First-principles data

formula & space group & case & functional & remark & result & lab value \\
\hline
orthorhombic FePdLaGe$_{2}$ & F222 & -1.6% (001) biaxial strain & r2SCAN & - & total magnetic moment per atom 0.00 μB/atom & - \\
orthorhombic MgCaF$_{4}$ & Cmmm & under uniaxial strain of +3.6% in the [100] direction, other dimensions fixed & MACE-MPA-0 (machine-learned potential) & - & E$_{strained}$ − E$_{unstrained}$ 8.662 meV per atom; longitudinal stress in uniaxial tension (+) or compression (−) 5.292 GPa & - \\
orthorhombic Li$_{2}$SiO$_{3}$ & Cmc2$_{1}$ & - & SevenNet-l3i5 (machine-learned potential) & - & bulk modulus B 73 GPa & - \\
Fe3GaO6 & R3 & +1% biaxial strain in the (0001) plane, other dimensions held & LDA & - & maximum local spin moment 3.662 Bohr magnetons & - \\
monoclinic Ge$_{3}$SiO$_{8}$ & C2/m & uniaxial strain ε = +2% along [001] & PBE & - & average electron effective mass 0.26 m₀ & - \\
tetragonal SnPbSr$_{2}$O$_{6}$ & P4/mmm & - & SevenNet-l3i5 (machine-learned potential) & without LO-TO splitting & highest-frequency Γ mode without LO–TO splitting 663 cm⁻¹ & - \\
trigonal GaCu$_{2}$ScO$_{4}$ & P$\bar{3}$m1 & - & PBE & - & average volume per atom 12.3 Å3/atom & - \\
trigonal Zr$_{2}$HfCN$_{2}$ & P3m1 & - & PBE & - & length of lattice vector a 3.267 Å; c lattice constant 7.984 Å; ρ 9.021 g/cm3; nearest-neighbor distance averaged over all atoms 2.292 Å; minimum first-shell distance around N 2.282 Å; maximum first-shell bond length around nitrogen 2.340 Å & - \\
orthorhombic TiHfB$_{2}$ & Pmc2$_{1}$ & -1.5% (001) biaxial strain & PBEsol & - & average volume per atom 11.4 Å3/atom & - \\
1T-PdTe$_{2}$ & - & - & PBE+D3(BJ) & - & electronic density of states near the Fermi level (within about 0.2 eV) 0.482 states/eV per atom; average Fermi velocity 6.800 10⁵ m/s; polarization-averaged intraband plasma energy 5.940 eV; intraband plasma energy for polarisation parallel to the basal plane 6.094 eV; c-axis unscreened plasma energy 5.619 eV; (ρλ)_avg over directions 12.37 10⁻¹⁶ Ω m² & plasma energy 4.5 eV (roughly, in the basal plane, at a low temperature, from the optical conductivity's spectral weight, on a single crystal), plasma energy 4.5 eV (in the basal plane, 10 K, infrared reflectivity) \\
ScSbSe$_{3}$ & - & two-dimensional structure & AM05 & - & electron affinity χ 4.96 eV & - \\
rhombohedral Ga$_{3}$Al$_{2}$N$_{3}$Sb$_{2}$ & R3m & - & rev-vdW-DF2 & - & ρ 5.280 g/cm3; nearest-neighbor distance averaged over all atoms 2.087 Å; length of lattice vector a 3.170 Å; c lattice constant 59.49 Å; mean radius of the first coordination shell around the antimony site 2.715 Å & - \\